DFT results

Q: What does PBEsol give for the (110) face of Fe3Al5 (P4/mmm, #123) (6.2 Å slab)?
A: The work function is 4.67 eV.

Q: What does r2SCAN give for Tl5Te3 (I4/mcm, #140)?
A: The density of states within about 0.4 eV of the Fermi level is 0.396 states/eV per atom.

Task: estimate the GW (G0W0@HSE06) result for a neutral Se vacancy (site 3 of 3) in Na2Nb2Se3S (P3m1) (32-atom cell).
Answer: calculated widest gap near the Fermi level 0.878 eV and calculated gap between filled and empty levels 0.878 eV

Task: estimate the r2SCAN result for a neutral v_Bi center in Sr2AlBiO6 (P2_1/c, #14) (40-atom simulation cell, with respect to the elemental phases) (remark: doubtful: two programs disagree under PBEsol).
Answer: defect formation energy 9.04 eV

Task: estimate the HSE06 result for Ag2GeS3 (Cc).
Answer: calculated band gap 1.65 eV
Experiment gives Ag2GeS3 (Cmc21) a band gap of 2.04 eV (powder, UV-vis diffuse reflectance).

Task: estimate the PBEsol result for Au2Ga2Sb (P6_3/mmc, #194).
Answer: density of states within about 0.4 eV of the Fermi level 0.354 states/eV per atom

Task: estimate the AM05 result for a Pd_Cu center in Co4NiCu (P-6, #174) (1 of 6 replaced) (remark: doubtful: it includes the strain energy of another functional's geometry).
Answer: substitution energy -0.08 eV

Task: estimate the LDA result for Y12In3Al (P4/mmm).
Answer: density of states within about 0.4 eV of the Fermi level 1.201 states/eV per atom